Calculated properties

compound, space group, theory, volume [Å³ per atom], measured
SrCu2Sn2, C2/m, r2SCAN meta-GGA, 22.3, -
K2AgSb, Cmcm, HSEsol, 33.6, K2AgSb (C2221): volume = 33.97 Å³/atom (diffraction)
CsCuSe, Cmcm, r2SCAN meta-GGA, 36.8, -
InHgCuI6, "Cc, #9", r²SCAN+rVV10, 43.5, -
Mn4MgO5, "I-4m2, #119", GGA-PBE, 12.6, -
Ba3Tm2S6, Cmcm, HSE06 hybrid DFT, 27.9, -
RbGeICl2, "Cm, #8", r2SCAN meta-GGA, 37.2, -
MoTi5Sb2, "P-4m2, #115", r2SCAN meta-GGA, 17.4, -
PS4, P1, r²SCAN+D4, 25.2, -
Os3RuTi2Ge2, "Cmmm, #65", r2SCAN meta-GGA, 14.0, -
Cu3TlO2, "P-3m1, #164", r2SCAN meta-GGA, 16.2, -
IrHfGe, "Pnma, #62", r2SCAN meta-GGA, 16.4, -
FeYN2, "P4/mmm, #123", r2SCAN meta-GGA, 11.7, -
Zr6FeSn2, P-62m, r2SCAN meta-GGA, 21.6, -
GaGdF6, "R-3, #148", r2SCAN meta-GGA, 15.2, -
CuY2KS4, "Cmcm, #63", r2SCAN meta-GGA, 22.8, volume = 22.50 Å³/atom (diffraction)
Pb2PtI6, P21/c, r²SCAN+rVV10, 35.7, -
KNbCl6 (potassium hexachloroniobate(V)), "Cc, #9", r²SCAN+rVV10, 29.3, -
InSBr, P21/c, r2SCAN meta-GGA, 28.3, -
Na4SI2, "I4/mmm, #139", HSEsol, 31.6, -
BaLa2MnSe5, I4/mcm, r²SCAN+rVV10, 27.4, -
SnCd2Se4, "I-4, #82", r²SCAN+rVV10, 28.2, -
Hg3RhK, "Pm-3m, #221", GGA-PBE, 30.2, -
CuMnSeAt, "P3m1, #156", r²SCAN+rVV10, 26.3, -